| Compound | Space group | System | Method | Remark | Result | measured |
|---|---|---|---|---|---|---|
| Zn2GeSi2O8 | C2/m, No. 12 | - | MACE-MPA-0 (machine-learned potential) | - | enthalpy of formation -2.12 eV/atom | - |
| RuIr3Si2 | Pmc21 | - | HSEsol | - | density of states within about 0.4 eV of the Fermi energy 0.329 states/eV per atom | - |
| SrHOBr | C2/m | (010) surface, 4.2 Å film | MS1 | doubtful: it includes the strain energy of another functional's geometry | E_surf 0.33 J m⁻² | - |
| beta-SeO2 | Pmc21 | Cr substituting for Se (site 2 of 2), 1 in 8 | LDA | - | total magnetization of the cell 2.002 μB; maximum site-projected spin moment 1.793 μB | - |
| Zr4IrPt | P4/mcc, No. 124 | (101) surface, 4.2 Å film | PBEsol | - | E_surf 1.92 J m⁻² | - |
| Sr4MoVO8 | Cmmm | neutral Sr interstitial, 28-atom cell | v2-sregTM | - | density of states within about 0.4 eV of the Fermi energy 0.251 states/eV per atom; spin polarisation of the electronic states near the Fermi level 63.62 %; total magnetization of the cell 7.271 μB; maximum site-projected spin moment 1.569 μB | - |
| Ag12In3Sn | Fmmm, No. 69 | neutral antisite silver on the indium sublattice (site 1 of 2), 32-atom cell, from the pure elements | BEEF-vdW | doubtful: it includes the strain energy of another functional's geometry | ΔE_f -0.13 eV | - |
| Ba5Ta4O15 | P-3m1, No. 164 | - | r2SCAN | - | a-axis lattice constant 5.805 angstrom; lattice parameter c 11.85 angstrom; density ρ 7.922 g cm⁻³; nearest-neighbor distance averaged over all atoms 2.099 angstrom; average bond length from Ta to its 3 closest atoms 1.903 angstrom | a = 5.776, c = 11.82 Å (5H) |
| SrCa2Zn2Si2 | R-3m, No. 166 | neutral zinc vacancy defect, 28-atom cell | PBEsol | - | density of states within about 0.4 eV of the Fermi energy 0.530 states/eV per atom | - |
| Cs2RbGaF6 | Fm-3m, No. 225 | fluorine-site selenium, 1 in 18 | r2SCAN+D4 | - | total magnetization of the cell 1 μB; maximum site-projected spin moment 0.608 μB | - |
| SrMg5In6 | - | (010) slab, about 7 Å thick ({110} on the underlying tetragonal axes), with Sn for the outermost In | MGGAC | - | workfunction 4.20 eV | - |
| TaTi3Si2Ge2 | Pmm2, No. 25 | tantalum-site molybdenum, 1 in 4 | HSE06 | doubtful: it includes the strain energy of another functional's geometry | substitution energy 0.41 eV | - |
| In7GaTe2Se6 | Pm, No. 6 | neutral indium vacancy defect (site 2 of 7), 32-atom cell | r2SCAN+D3(BJ) | - | calculated widest band gap in the vicinity of the Fermi level 0.720 eV; calculated highest occupied to lowest unoccupied eigenvalue gap 0.000 eV | - |
| Au8AgIn2 | Immm, No. 71 | (001) surface, 11.8 Å film | PBEsol | - | density of states within about 0.2 eV of the Fermi energy 0.361 states/eV per atom | - |
| MnFe3Co | Cm, No. 8 | - | PBEsol | - | polycrystalline longitudinal elastic wave velocity v_l 6.359 km/s; S-wave velocity of the polycrystalline material 3.433 km/s; Debye temperature from elastic constants 515.8 K | - |
| CaGa4 | P-1, No. 2 | neutral gallium vacancy defect (site 1 of 2), 25-atom cell, Ga-rich | PET-OMAD-S (machine-learned potential) | - | ΔE_f 0.61 eV | - |
| Nb2CrRuN2 | P4mm, No. 99 | - | MACE-MPA-0 (machine-learned potential) | without LO-TO splitting | highest phonon wavenumber at q = 0 (without LO–TO splitting) 518 cm⁻¹ | - |
| BaTiN2 | P4/nmm, No. 129 | neutral titanium vacancy defect, 32-atom cell | PBEsol | doubtful: the moment doesn't fit the electron count, so bands are partly filled on this k-mesh | total magnetization of the cell 0.858 μB; maximum site-projected spin moment 0.943 μB | - |
| Sc5Pd4Au | P4/mmm | (101) surface, 12.8 Å film | r2SCAN | - | E_surf 1.64 J m⁻² | - |
| YGa | Cmcm, No. 63 | - | r2SCAN | - | volume per atom 23.9 Å³ per atom | volume 23.79 Å³/atom (diffraction) |
| TaSiC2 | Cm, No. 8 | (010) surface, 6.5 Å film | HSEsol | doubtful | calculated band gap 0.47 eV | - |
| CrHfCN | P4/mmm | Pb substituting for Hf, 1 in 8 | r2SCAN | - | a-axis lattice constant 3.183 angstrom; lattice parameter c 4.377 angstrom; average of the 6 shortest interatomic distances from the doping site 2.289 angstrom; ΔV/V (per-atom volumes) 1.684 % | - |
| ordered Sn0.25Ge0.75 | Pmm2, No. 25 | neutral germanium vacancy defect (next to 2 Ge and 2 Sn), 32-atom cell | PBEsol | - | density of states within about 0.4 eV of the Fermi energy 0.211 states/eV per atom | - |
| CaZnSi2N4 | I-4, No. 82 | neutral calcium vacancy defect, 40-atom cell, from the pure elements | BLYP+D3 | doubtful: it includes the strain energy of another functional's geometry | ΔE_f 6.76 eV | - |